| Compound | Symmetry | Case | measured | Method | Remark | Maximum zone-center phonon frequency (no LO-TO splitting) [1/cm] |
|---|---|---|---|---|---|---|
| Cu2ZnCl4 | P-42m | - | - | r2SCAN | without LO-TO splitting | 284 |
| TiVN | P4/nmm, tetragonal | - | - | r2SCAN | without LO-TO splitting | 633 |
| HfTiIn | P4/nmm, tetragonal | fixed HfZrIn cell | - | r2SCAN | without LO-TO splitting | 176 |
| Rh2PtGa | P4/mmm, tetragonal | fixed Rh2PtSn cell | - | PBEsol | without LO-TO splitting | 174 |
| ZrGa2 | P6/mmm, hexagonal | strained +1.5% in shear between [0001] and [11-20] | - | HSE06 | without LO-TO splitting | 299 |
| 3R-WS2 | R3m | +1.5% shear strain between [1-100] and [11-20] | WS2 (P63/mmc): highest zone-centre phonon = 438 cm⁻¹ (at 300 K, by infrared reflectance, on a pressed pellet) | GFN1-xTB (tight binding) | without LO-TO splitting | 445 |
| VAu3 | P4/mmm, tetragonal | - | - | PET-MAD-S 1.6 (machine-learned potential) | not the ground state; without LO-TO splitting | 241 |
| LuScTa2O8 | C2, monoclinic | - | - | r2SCAN | without LO-TO splitting | 822 |
| Ti3PbB | Pm-3m, cubic | - | - | LDA | without LO-TO splitting | 682 |
| beta-gallium(II) sulfide | P63/mmc, hexagonal | strained +3.6% in shear between [1-100] and [0001] | unstrained GaS (layered hexagonal, P63/mmc): highest zone-centre phonon = 359 cm⁻¹ (Raman spectroscopy) | r²SCAN+D3(BJ) | without LO-TO splitting | 367 |
| KScO2 | P63/mmc, hexagonal | - | - | PBEsol | without LO-TO splitting | 596 |
| Ni2AuAg | Fm-3m, cubic | fixed Ni2AuSn cell | - | BEEF-vdW | without LO-TO splitting | 180 |
| ZrPt2S5Se | Cm, monoclinic | - | - | r²SCAN+rVV10 | without LO-TO splitting | 367 |
| Pt2ZnGa2 | P-3m1, trigonal | - | - | PET-OMat-S (machine-learned potential) | without LO-TO splitting | 207 |
| V2GaC | R-3m, rhombohedral | - | - | PET-OMat-S (machine-learned potential) | without LO-TO splitting | 689 |
| B3N2P | C222, orthorhombic | - | - | GFN1-xTB (tight binding) | without LO-TO splitting | 1053 |
| silicon carbide | Cmmm, orthorhombic | at 3 GPa | SiC (3C (zinc blende), F-43m) at ambient pressure: highest zone-centre phonon = 797.5 cm⁻¹ (292 K, FTIR reflectance) | rev-vdW-DF2 | doubtful: the k-mesh, or the interpolation on it, may be too coarse; without LO-TO splitting | 1428 |
| SrPb3S4 | R-3m, rhombohedral | uniaxial [1-100] strain of -0.5% | - | PBEsol | without LO-TO splitting | 246 |
| Zn2Cd2SeS3 | P1 | - | - | r2SCAN | without LO-TO splitting | 331 |
| Ba2AuAl2 | R-3m, rhombohedral | - | - | MACE-MPA-0 (machine-learned potential) | without LO-TO splitting | 253 |
| Cu2HgSnSTe3 | Cm | at 3 GPa | - | r2SCAN | without LO-TO splitting | 312 |
| B3GaAs4 | P3m1, trigonal | - | - | SevenNet-0 (machine-learned potential) | without LO-TO splitting | 617 |
| ordered In0.4Ga0.6As0.2Sb0.8 | Imm2, orthorhombic | - | - | PET-OMat-S (machine-learned potential) | without LO-TO splitting | 213 |
| BaAuAs | P-6m2, hexagonal | - | - | PET-OMat-S (machine-learned potential) | without LO-TO splitting | 129 |